First-principles data

Ca₂SnO₄ in Pbam, at 6 GPa
functional: GGA-PBEsol
atomic volume: 12.4 Å3/atom
measured: Ca2SnO4 (Pbam) at ambient pressure: volume 13.02 Å³/atom (diffraction)